GdRh2 in Fd-3m by optB86b-vdW -> net magnetic moment 2.33 μB/atom; vs experimental value: saturation moment per atom = 2.343 μB (magnetisation in fields up to 50 kOe)
copper iron selenide in P-42m by PBE0 -> theoretical least direct gap 2.27 eV